Computed values

[HSE06] tetragonal zircon BiVO4 [I4_1/amd], (110) slab, t_film = 7.7 Å: calculated energy band gap = 3.43 eV
[PBEsol] Sn3Ge2Si [P3m1]: calculated energy band gap = 0.00 eV
[PBE] TaNbN2 [Imm2], (100) surface, 8.8 Å film: calculated energy band gap = 0.00 eV
[PBE] GaAl [R-3m]: calculated energy band gap = 0.00 eV
[PBE0@PBE] SnGe3S6Se2 [P1]: calculated energy band gap = 3.72 eV
[WC] iron germanide Fe3Ge [Pm-3m]: calculated energy band gap = 0.00 eV
[HSE06@PBE] indium gallium nitride InGa2N3 [Cmc2_1], (100) slab, t_film = 9.9 Å: calculated energy band gap = 2.32 eV
[r2SCAN] Ta3Ge4Si2 [C2]: calculated energy band gap = 0.00 eV
[PBE0@PBE] Cs2PtCl3I3 [R3m]: calculated energy band gap = 2.74 eV
[HSE06] tantalum niobium phosphide TaNbP2 [Imm2] (remark: doubtful: the step to a band edge, which was taken from another method's bands, may not hold here): calculated energy band gap = 0.00 eV
[HSE06] In3PAsSb [Cm], (010) slab, t_film = 8.9 Å: calculated energy band gap = 1.63 eV
[PBEsol] HCdOCl [P63mc]: calculated energy band gap = 2.44 eV
[SCAN] Fe2CoNiB2 [Cm]: calculated energy band gap = 0.00 eV
[WC] rock-salt CdO, (110) slab, t_film = 8.3 Å: calculated energy band gap = 0.00 eV [expt.: bulk CdO (rocksalt, Fm-3m): band gap = 0.84 eV (300 K, indirect)]
[PBE] AgCdSb3 [I4mm], sheet, 1 layer: calculated energy band gap = 0.00 eV
[HSE06@PBE] BiSbS3 [Pnma], nanosheet, 1-layer: calculated energy band gap = 2.07 eV
[HSE06@PBE] GeSe2 [Fdd2]: calculated energy band gap = 2.30 eV [expt.: GeSe2 (P21/c): band gap = 2.74 eV (at an unstated temperature)]
[PBE] MoOS [Cmmm], (100) surface, 13.8 Å film: calculated energy band gap = 0.00 eV
[PBEsol] Ta-Ti-Ru compound TaTiRu2 [Pmma], (100) slab, t_film = 6.6 Å: calculated energy band gap = 0.00 eV
[PBE0] NaLiMg2V2O8 [Amm2]: calculated energy band gap = 5.80 eV
[PBEsol] hexagonal Mn3Ga, (0001) slab, t_film = 4.2 Å (remark: doubtful): calculated energy band gap = 0.00 eV [expt.: bulk Mn3Ga (tetragonal DO22, I4/mmm): band gap = 0 eV (a metal, no gap)]
[HSE06] cadmium mercury telluride CdHgTe2 [P3m1], (11-20) slab, t_film = 9.2 Å: calculated energy band gap = 1.89 eV
[HSE06] rock-salt RbBr, (001) slab, t_film = 6.8 Å: calculated energy band gap = 5.34 eV [expt.: bulk RbBr (rocksalt, Fm-3m): band gap = 7.4 eV]
[LDA] sodium lanthanum sulfide NaLaS2 [I4_1/amd], (110) slab, t_film = 8.1 Å: calculated energy band gap = 2.34 eV